Calculated properties

Calculations on InAg3O2 (Cmme) (at 8 GPa) with DFT-PBEsol yield a density of states within about 0.4 eV of the Fermi level of 0.210 states/eV per atom. With DFT-r2SCAN, we obtain for 1T'-TaTe2 (C2/m) a density of states within about 0.4 eV of the Fermi level of 0.340 states/eV per atom. With DFT-PBE, we obtain for TaW2N3 (P-62c, no. 190) ((0001) plane strained biaxially by +1.2%) a density of states within about 0.4 eV of the Fermi level of 0.474 states/eV per atom, an energy relative to the unstrained cell of 6.256 meV/atom and a mean in-plane stress, positive in tension of 8.118 GPa. Calculations on NbW3O8 (Cm, no. 8) with DFT-r2SCAN yield a density of states within about 0.4 eV of the Fermi level of 0.292 states/eV per atom. With rSCAN, we obtain for SnSi11 (P3m1, no. 156) ((0001) plane strained biaxially by -2.25%) a density of states within about 0.4 eV of the Fermi level of 0.071 states/eV per atom. With DFT-PBE, we obtain for Hf2ZrNbO8 (Pmm2, no. 25) (+2.4% uniaxial strain parallel to [001]) (remark: doubtful) a density of states within about 0.4 eV of the Fermi level of 0.262 states/eV per atom. With DFT-PBE, we obtain for TiMo2Ni9 (R3m, no. 160) (+1% uniaxial strain parallel to [0001]) a density of states within about 0.4 eV of the Fermi level of 0.851 states/eV per atom. Calculations on ordered CuS0.5Se0.5 (P-6m2, no. 187) with DFT-PBEsol yield a density of states within about 0.4 eV of the Fermi level of 0.354 states/eV per atom. Calculations on TiVO4 (Pmn21, no. 31) with DFT-PBE yield a density of states within about 0.4 eV of the Fermi level of 0.340 states/eV per atom, a spin polarisation near the Fermi level of 92.98 % and a largest spin moment on one atom of 0.789 μB. With DFT-PBE, we obtain for Na2LiSe3 (Cmcm, no. 63) (lattice fixed to that of Na2LiS3) a density of states within about 0.4 eV of the Fermi level of 0.278 states/eV per atom. With PW91, we obtain for ordered Ta0.5Nb0.5C (Cm, no. 8) a density of states within about 0.4 eV of the Fermi level of 0.329 states/eV per atom. With DFT-PBEsol, we obtain for LaIr3GeSi (P-6m2, no. 187) a density of states within about 0.4 eV of the Fermi level of 0.292 states/eV per atom and an energy relative to the P6/mmm order of 9.385 meV/atom. With DFT-PBE, we obtain for TaW (I41/amd, no. 141) a density of states within about 0.4 eV of the Fermi level of 0.739 states/eV per atom and an energy relative to the Cmmm order of 0.952 meV/atom. With PBE+D3(BJ), we obtain for AlB7As8 (Imm2) (remark: doubtful) a density of states within about 0.4 eV of the Fermi level of 0.061 states/eV per atom. With DFT (LDA), we obtain for Ti3Ru5RhAl3 (P4mm, no. 99) a density of states within about 0.4 eV of the Fermi level of 0.452 states/eV per atom. Calculations on Co3Ni2Cu3Al8 (Pmm2, no. 25) (under an applied pressure of 20 GPa) with DFT-PBEsol yield a density of states within about 0.4 eV of the Fermi level of 0.359 states/eV per atom, a spin polarisation near the Fermi level of 3.88 % and a largest spin moment on one atom of 0.291 μB. Calculations on Pt4PdNi3Si8 (Pm, no. 6) (-2.4% biaxial strain in (001), no Poisson relaxation) with DFT-PBE yield a density of states within about 0.4 eV of the Fermi level of 0.250 states/eV per atom. Calculations on MoCoAl10 (R-3, no. 148) with TPSS yield a density of states within about 0.4 eV of the Fermi level of 0.487 states/eV per atom. Calculations on Ta6CN5 (P2/m, no. 10) (under an applied pressure of 6 GPa) with DFT-PBE yield a density of states within about 0.4 eV of the Fermi level of 0.370 states/eV per atom. With optB86b-vdW, we obtain for Cu6B2C3O3 (Pmm2, no. 25) a density of states within about 0.4 eV of the Fermi level of 0.337 states/eV per atom. With r²SCAN+rVV10, we obtain for AuAlS2 (P4/mmm, no. 123) a density of states within about 0.4 eV of the Fermi level of 0.301 states/eV per atom. Calculations on C14 Laves phase TiFe2 (P63/mmc) (+3% uniaxial strain along [11-20], other dimensions held) with DFT-PBEsol yield a density of states within about 0.4 eV of the Fermi level of 1.323 states/eV per atom, a spin polarisation near the Fermi level of -10.97 %, a largest spin moment on one atom of 1.107 μB and a uniaxial stress, positive in tension of 8.785 GPa. In experiments on TiFe2 (P63/mmc), the ordered moment is 1.4 μB (for Fe, the largest, on the 6h site, at 4 K). Calculations on Mn3PtN (P-4m2, no. 115) with rSCAN yield a density of states within about 0.4 eV of the Fermi level of 0.430 states/eV per atom and a largest spin moment on one atom of 3.443 μB. Calculations on chromium mononitride (CrN) (I4/mmm, no. 139) ((001) plane strained biaxially by +1%) with DFT-PBEsol (remark: doubtful) yield a density of states within about 0.4 eV of the Fermi level of 0.618 states/eV per atom.